Computed values

Q: What does PBEsol give for TaSnS2Te2 (#44)?
A: The cell volume per atom is 28.1 A^3/atom.

Experiment gives CdSe (P63mc) a volume of 28.05 Å³/atom (diffraction).
Q: What does r²SCAN give for CdSe (Fm-3m)?
A: The cell volume per atom is 22.9 A^3/atom.